DFT results

Q: What does DFT (r2SCAN) give for L12 ScAl3 [Pm-3m] (on the lattice of ScGa3) (remark: doubtful)?
A: The electron-phonon coupling constant λ is 0.197.

Q: What does DFT (PBEsol) give for C54 titanium disilicide (+1.5% [010] uniaxial strain, lateral dimensions fixed)?
A: The electron-phonon coupling constant λ is 0.286 and the electrons' mean free path at 300 K is 11.65 nm.

Q: What does DFT (PBEsol) give for MgSc [#221] (in the unit cell of MgLa) (remark: doubtful)?
A: The electron-phonon coupling constant λ is 0.593.

Task: estimate the DFT (r2SCAN) result for rock-salt TaC [Fm-3m].
Answer: electron-phonon coupling constant λ 0.978 and electrons' mean free path at 300 K 3.632 nm
In the lab, it shows an electron–phonon coupling constant of 0.62.

Q: What does DFT (PBEsol) give for cubic Laves phase ZrW2 (+1% (110) biaxial strain, out-of-plane dimension fixed)?
A: The electron-phonon coupling constant λ is 0.220 and the electrons' mean free path at 300 K is 13.79 nm.

Q: What does DFT (PBEsol) give for titanium [#191] (uniaxial [1-100] strain of -0.5%)?
A: The electron-phonon coupling constant λ is 0.475 and the electrons' mean free path at 300 K is 3.211 nm.
Experimentally, unstrained Ti (P63/mmc) has an electron–phonon coupling constant of 0.38 (empirical, from tunnelling, Tc and specific heat).

Task: estimate the DFT (r2SCAN) result for fcc silver (under 3 GPa).
Answer: electron-phonon coupling constant λ 0.125 and electrons' mean free path at 300 K 55.04 nm
When Ag (Fm-3m) at ambient pressure is measured, the electron–phonon coupling constant is 0.11 (tunnelling).

Q: What does DFT (PBEsol) give for Ta3TiC4 [#221]?
A: The electron-phonon coupling constant λ is 0.612 and the electrons' mean free path at 300 K is 5.595 nm.

Q: What does DFT (r2SCAN) give for rock-salt TiC [Fm-3m] (at 6 GPa)?
A: The electron-phonon coupling constant λ is 0.196 and the electrons' mean free path at 300 K is 25.59 nm.

Task: estimate the DFT (PBEsol) result for CrB-type niobium monoboride.
Answer: electron-phonon coupling constant λ 0.232 and electrons' mean free path at 300 K 16.98 nm

Task: estimate the DFT (r2SCAN) result for CsCl-type SrCd.
Answer: electron-phonon coupling constant λ 0.378 and electrons' mean free path at 300 K 7.630 nm

Task: estimate the DFT (r2SCAN) result for copper [#225].
Answer: electron-phonon coupling constant λ 0.125 and electrons' mean free path at 300 K 39.87 nm
When it is measured, the electron–phonon coupling constant is 0.13 (average over Fermi surface).

Task: estimate the DFT (r2SCAN) result for B2 MgAg [#221].
Answer: electron-phonon coupling constant λ 0.235 and electrons' mean free path at 300 K 25.90 nm

Task: estimate the DFT (PBEsol) result for Pt3In [#221] (in the unit cell of Ag3In).
Answer: electron-phonon coupling constant λ 0.633 and electrons' mean free path at 300 K 3.110 nm

Task: estimate the DFT (r2SCAN) result for L12 YIn3.
Answer: electron-phonon coupling constant λ 0.497 and electrons' mean free path at 300 K 9.418 nm

Task: estimate the DFT (r2SCAN) result for copper dialuminide [#225] (in the unit cell of AuAl2).
Answer: electron-phonon coupling constant λ 0.378 and electrons' mean free path at 300 K 16.80 nm

Q: What does DFT (r2SCAN) give for C15 TaV2 [Fd-3m] (remark: doubtful)?
A: The electron-phonon coupling constant λ is 1.171 and the electrons' mean free path at 300 K is 1.419 nm.

Q: What does DFT (PBEsol) give for body-centered cubic molybdenum (strained +0.75% in shear between [110] and [001])?
A: The electron-phonon coupling constant λ is 0.430 and the electrons' mean free path at 300 K is 12.67 nm.
When unstrained Mo (Im-3m) is measured, the electron–phonon coupling constant is 0.41 (by McMillan's formula, inverted McMillan formula from Tc and the Debye temperature).

Q: What does DFT (PBEsol) give for cubic Laves phase CaPt2?
A: The electron-phonon coupling constant λ is 0.519 and the electrons' mean free path at 300 K is 4.718 nm.

Task: estimate the DFT (PBEsol) result for fluorite-type PtGa2 [Fm-3m] (-2% biaxial strain in the (110) plane).
Answer: electron-phonon coupling constant λ 0.688 and electrons' mean free path at 300 K 7.544 nm

Task: estimate the DFT (PBEsol) result for CsCl-type CaPd [Pm-3m].
Answer: electron-phonon coupling constant λ 0.134 and electrons' mean free path at 300 K 22.06 nm

Task: estimate the DFT (r2SCAN) result for B2 MgLa.
Answer: electron-phonon coupling constant λ 0.629 and electrons' mean free path at 300 K 2.921 nm

Task: estimate the DFT (PBEsol) result for In [I4/mmm] (+3% uniaxial strain along [100], other dimensions held).
Answer: electron-phonon coupling constant λ 1.090 and electrons' mean free path at 300 K 7.881 nm
In the lab, unstrained In (I4/mmm) shows an electron–phonon coupling constant of 0.81 (empirical, from tunnelling, Tc and specific heat).

Q: What does DFT (r2SCAN) give for lithium [#225] (+3.6% (110) biaxial strain, out-of-plane dimension fixed)?
A: The electron-phonon coupling constant λ is 0.347 and the electrons' mean free path at 300 K is 13.05 nm.
Measurements on unstrained Li (phase not stated) find an electron–phonon coupling constant of 0.4 (recommended thermodynamic lambda).

Q: What does DFT (PBEsol) give for NbMo [#221]?
A: The electron-phonon coupling constant λ is 0.280 and the electrons' mean free path at 300 K is 15.97 nm.

Q: What does DFT (PBEsol) give for L12 TiPt3 [Pm-3m] (remark: doubtful)?
A: The electron-phonon coupling constant λ is 0.097.

Task: estimate the DFT (r2SCAN) result for fcc calcium [#225] ((001) biaxial strain, ε = -1.5%) (remark: doubtful).
Answer: electron-phonon coupling constant λ 0.127

Task: estimate the DFT (r2SCAN) result for bcc potassium (uniaxial [110] strain of +1%).
Answer: electron-phonon coupling constant λ 0.099 and electrons' mean free path at 300 K 68.12 nm
Experimentally, unstrained K (Im-3m) has an electron–phonon coupling constant of 0.13 (recommended thermodynamic lambda).

Q: What does DFT (r2SCAN) give for rock-salt titanium nitride [#225]?
A: The electron-phonon coupling constant λ is 0.761 and the electrons' mean free path at 300 K is 3.700 nm.

Task: estimate the DFT (r2SCAN) result for yttrium hexaboride [#221] (under 5 GPa).
Answer: electron-phonon coupling constant λ 0.988
In experiments on YB6 (hexaboride, Pm-3m) at ambient pressure, the electron–phonon coupling constant is 0.9 (single crystal, tunnelling, tunneling spectroscopy).

Task: estimate the DFT (PBEsol) result for lanthanum hexaboride [#221] (under 2.5 GPa).
Answer: electron-phonon coupling constant λ 0.202 and electrons' mean free path at 300 K 25.89 nm
When LaB6 (Pm-3m) at ambient pressure is measured, the electron–phonon coupling constant is 0.33 (by McMillan's formula, from superconducting transition temperature).

Q: What does DFT (r2SCAN) give for body-centered cubic vanadium (remark: doubtful)?
A: The electron-phonon coupling constant λ is 2.123 and the electrons' mean free path at 300 K is 1.253 nm.
As measured, it has an electron–phonon coupling constant of 0.6 (bcc).